Crystal; Space group; Functional; Atomic volume [Å3/atom]; expt.
hollandite-type manganese dioxide; -; HSE06; 11.1; volume 11.43 Å³/atom (diffraction)
anti-K2NiF4-type Ca4Sb2O; -; r²SCAN+rVV10; 25.2; volume 25.53 Å³/atom (diffraction)
Fe2CoAl; F-43m; r2SCAN; 11.7; -
zircon gadolinium vanadate; -; r²SCAN+U; 13.8; volume 13.86 Å³/atom (293 K, diffraction)
Ba2PI; R-3m, no. 166; r2SCAN; 40.8; -
MnSiB; P2_1/m, no. 11; r2SCAN; 9.8; -
TbAgGa2; Cmcm, no. 63; r2SCAN; 19.3; -
Sr5Ca3Si4; Pm, no. 6; LAK; 31.1; -
Co25Al4; I-43m, no. 217; r2SCAN; 11.2; -
Fe3Ge; Pm-3m, no. 221; r2SCAN; 12.3; Fe3Ge (P63/mmc): volume 12.21 Å³/atom (diffraction)
Ca2GaSbN4; P21; r2SCAN; 14.3; -
tin sesquiselenide; P-3m1, no. 164; r2SCAN; 26.9; -